B4AlNAs4 (space group R3m)
functional: SevenNet-0 (machine-learned potential)
incompressibility: 133 GPa

RbTe2Se6 (space group R-3m)
functional: PET-MAD-S 1.6 (machine-learned potential)
incompressibility: 22 GPa

Mo
functional: DFT (r2SCAN)
incompressibility: 273 GPa
experiment: bulk modulus = 261 GPa (bcc)

Nb3WO8 (space group C2/m)
functional: PET-OMat-S (machine-learned potential)
incompressibility: 218 GPa

W3VGeSi7 (space group Imm2)
functional: SevenNet-0 (machine-learned potential)
incompressibility: 200 GPa

CsNaF2 (cesium sodium fluoride) (space group R-3m)
functional: revPBE
incompressibility: 27 GPa

V2TaCN2 (space group P3m1)
functional: MACE-MPA-0 (machine-learned potential)
incompressibility: 277 GPa

cubic perovskite TiBaO3
functional: DFT (PBE)
incompressibility: 162 GPa
experiment: bulk modulus = 200 GPa (cubic perovskite)

Al2NP (space group P3m1)
functional: DFT (PBEsol)
incompressibility: 112 GPa

Cr3FeO6 (space group R3)
functional: MACE-MPA-0 (machine-learned potential)
incompressibility: 135 GPa

PbRu2SnO6 (lead ruthenium tin oxide) (space group P4/mmm)
functional: PET-OMat-S (machine-learned potential)
incompressibility: 160 GPa

IrNi3Si4 (iridium nickel silicide) (space group Pm)
functional: GFN1-xTB (tight binding)
remark: doubtful: it relaxed to a cell whose proportions differ from the given one's by over 8%
incompressibility: 111 GPa

Al2GaP2Sb (space group P3m1)
functional: DFT (r2SCAN)
incompressibility: 73 GPa

Cu3Au-type PtNi3
functional: AM05
incompressibility: 237 GPa

Sn3Pb3STe5 (space group Pmmm)
functional: PET-OMAD-S (machine-learned potential)
incompressibility: 43 GPa

Pb3Ge2Se5 (space group R-3m)
functional: PET-OMat-S (machine-learned potential)
incompressibility: 48 GPa

W2CrOsO12 (space group Imm2)
functional: PET-OMat-S (machine-learned potential)
incompressibility: 145 GPa

InGaAlN3 (indium gallium aluminum nitride) (space group P63mc)
functional: PET-OMat-S (machine-learned potential)
incompressibility: 153 GPa

AlB2-type MgB2 (space group P6/mmm)
functional: DFT-LDA
incompressibility: 161 GPa
experiment: bulk modulus = 147.2 GPa

TaP (space group P-6m2), on the lattice of MoP
functional: PET-OMat-S (machine-learned potential)
incompressibility: 295 GPa
experiment: unstrained TaP (I41md): bulk modulus = 225 GPa (synchrotron XRD in a diamond anvil cell)

Zn6S3Te2Se (space group P31m)
functional: DFT (PBE)
incompressibility: 55 GPa

CdZn2Te3 (cadmium zinc telluride) (space group C2221)
functional: PET-OMAD-S+D3(BJ) (machine-learned potential)
incompressibility: 51 GPa

ZrPtSi2 (zirconium platinum silicide) (space group Pmn21)
functional: PET-OMat-S (machine-learned potential)
incompressibility: 151 GPa

InP (space group P63mc), on the lattice of InAs
functional: CHGNet 0.3.0 (machine-learned potential)
incompressibility: 31 GPa
experiment: unstrained InP (cubic, F-43m): bulk modulus = 71 GPa

CsCl-type MgPd
functional: DFT (r2SCAN)
incompressibility: 104 GPa

Hg5SeTe4 (space group Imm2)
functional: PET-OMat-S (machine-learned potential)
incompressibility: 32 GPa

In4Se3S (space group P3m1)
functional: DFT-LDA
incompressibility: 30 GPa

Ge3SSe2 (space group P-3m1)
functional: DFT (PBE)
incompressibility: 60 GPa

Sn2GeC (space group P3m1)
functional: PET-MAD-S 1.6 (machine-learned potential)
incompressibility: 72 GPa

Sn2GeSi5 (space group Cm)
functional: GFN1-xTB (tight binding)
incompressibility: 71 GPa

Hf3Co3Ge2Si (space group P-62m)
functional: PET-OMat-S (machine-learned potential)
incompressibility: 169 GPa

hexagonal CdSe
functional: r²SCAN+D3(BJ)
incompressibility: 54 GPa
experiment: bulk modulus = 53.7 GPa (wurtzite)